Calculated properties

trigonal Cd2OS [P3m1, trigonal]; rev-vdW-DF2; volume 21.1 A^3/atom
cubic perovskite PbSnO3 [Pm-3m]; LDA; volume 13.2 A^3/atom [experiment: PbSnO3 (Fd-3m): volume 15.39 Å³/atom (diffraction)]
tetragonal ZrFeAuIn [P4mm, tetragonal]; PET-OMat-S (machine-learned potential); volume 18.7 A^3/atom
rhombohedral GeSi5N8 [R-3m, rhombohedral], under 6 GPa; PET-OMAD-S (machine-learned potential); volume 8.4 A^3/atom
MgPbSn [Fmmm]; LDA; volume 25.5 A^3/atom
tetragonal Y2PCl3 [P4/mmm, tetragonal], biaxially strained by +0.75% in the (100) plane; MACE-MPA-0 (machine-learned potential); volume 28.1 A^3/atom
orthorhombic Hf2Zr3SiCN3 [Imm2, orthorhombic]; PBE; volume 13.7 A^3/atom
hexagonal Cu3Sn [P63/mmc, hexagonal], biaxially strained by -1% in the (0001) plane; LDA; volume 13.2 A^3/atom [experiment: unstrained Cu3Sn (Cmcm): volume 14.29 Å³/atom (293 K, diffraction)]
gallium(III) phosphide; RPBE+D3; volume 21.1 A^3/atom [experiment: volume 20.24 Å³/atom (diffraction)]
monoclinic Tb2CoGe2 [C2/m, monoclinic]; PBE; volume 20.1 A^3/atom
hexagonal KCoNiIn9 [P-6m2, hexagonal], biaxially strained by -1.2% in the (10-10) plane; PBEsol; volume 22.7 A^3/atom
trigonal HfZr3Se8 [P-3m1, trigonal]; optB88-vdW; volume 25.8 A^3/atom
tetragonal NiAg2Al3 [P4/mmm, tetragonal], biaxially strained by -1.5% in the (001) plane; PBE; volume 15.1 A^3/atom
CaSrF4 [P4/nmm]; PBE+D3(BJ); volume 16.2 A^3/atom
tetragonal MgAl [P4/mmm, tetragonal]; PET-MAD-S 1.6 (machine-learned potential); volume 18.8 A^3/atom
tetragonal InGaN2 [P4/mmm, tetragonal], under 20 GPa; PBEsol; volume 10.3 A^3/atom